Simulation summary

Compound  Symmetry  Case  Theory  Remark  Calculated minimum direct band gap [eV]  measured
tetragonal Sc2AgCuCl8  P-4, No. 81  -  GGA-PBE  -  2.070  -
hexagonal La2SSe2  P-6m2, No. 187  -1.5% biaxial strain in the (10-10) plane, other dimensions held  LDA  -  1.329  -
WHfTe4  -  nanosheet  HSE06  doubtful: the gap is so narrow that the bands may be crossed or inverted  0.391  -
trigonal PbSbAsO6  P312, No. 149  +2.4% biaxial strain in the (0001) plane, other dimensions held  HSE06  -  3.327  -
orthorhombic GaAl2N3  C222, No. 21  -  GLLB-SC  -  5.133  GaAl2N3 (alloy, P63mc): band gap 4.87 eV (film, optical transmittance and reflectance)
rhombohedral RbLuF4  R-3m, No. 166  -  r²SCAN  -  6.867  -
monoclinic MgCdZn2O4  Pm, No. 6  +4.5% shear strain between [100] and [010]  PBE0@PBE  -  3.042  -
monoclinic MgCd2Zn3O6  Cm, No. 8  +3% uniaxial strain along [001], other dimensions held  r²SCAN  -  0.861  -